Computed values

| formula | symmetry | system | functional | computed VBM–CBM gap [eV] | expt. |
|---|---|---|---|---|---|
| ordered PbS0.5Te0.5 | R3m | - | HISS | 1.54 | - |
| hexagonal lanthanum bromide | - | (0001) facet, 20.0 Å thick film | sX-LDA | 4.26 | bulk LaBr3 (P63/m): band gap = 5.9 eV |